Computed values

1. Co5Ir (P-62m): r2SCAN calculated band gap 0.00 eV
2. CaCuP (P63/mmc): HSE06 calculated band gap 0.41 eV [lab value: CaCuP (hexagonal, planar Cu-P sheets, P63/mmc): band gap 0.9 eV (film, optical transmission and reflection)]